Computed values

Nb2Pt (space group I4/mcm), (101) surface, 10.0 Å film
functional: HISS
density of states within about 0.2 eV of the Fermi energy: 0.724 states/eV per atom

tetragonal Y4Rh3Bi8 (space group P-4m2), neutral Y-on-Bi antisite defect (site 2 of 4), 30-atom cell, from the pure elements
functional: SevenNet-0 (machine-learned potential)
E_form: -0.93 eV

orthorhombic MgY3Pd2CuAl2 (space group Amm2)
functional: WC
density of states within about 0.4 eV of the Fermi energy: 0.633 states/eV per atom

(11-20)-oriented rhombohedral Sc4Pt3Ga surface (space group R-3m), 11.6 Å film
functional: r2SCAN
density of states within about 0.2 eV of the Fermi energy: 0.559 states/eV per atom

cubic Li2PtAl (space group F-43m)
functional: r2SCAN
average volume per atom: 13.6 Å³/atom
observed: volume 13.47 Å³/atom (diffraction)

(110)-oriented tetragonal Ti2FePt surface (space group P4/mmm), 10.1 Å film
functional: mBEEF
density of states within about 0.2 eV of the Fermi energy: 0.895 states/eV per atom

tetragonal Ag2Cu3 (space group P42/m), Cu-site Fe (next to 6 Ag and 6 Cu), 1 in 18
functional: PBEsol
unit cell dimension a: 5.943 Å
c-axis length: 3.835 Å
average distance from the impurity site to the 12 nearest atoms: 2.675 Å
ΔV_atom/V_atom: 0.158 %

Ti2CoAl3 (space group P63/mmc)
functional: MACE-MPA-0 (machine-learned potential)
elastic constant C44: 69.80 GPa
Poisson's ratio ν_H in the Hill approximation: 0.282

hexagonal silver carbonate (Ag2CO3) (space group P-6), C-site Si (site 1 of 3), 1 in 6
functional: HSE06
remark: doubtful: it includes the strain energy of another functional's geometry
substitutional energy: -2.09 eV

Zr6NO (space group R-3), As substituting for N, 1 in 4
functional: mBEEF
density of states within about 0.4 eV of the Fermi energy: 0.628 states/eV per atom

Co2Ni3Al5 (space group C2/m)
functional: MS2
remark: doubtful: it includes the strain energy of another functional's geometry
formation energy from the elements: -0.62 eV/atom

rhombohedral Hf2Nb2Ti3C7 (space group R-3m), Hf-site Zr, 16.7% Zr
functional: r2SCAN
density of states within about 0.4 eV of the Fermi energy: 0.204 states/eV per atom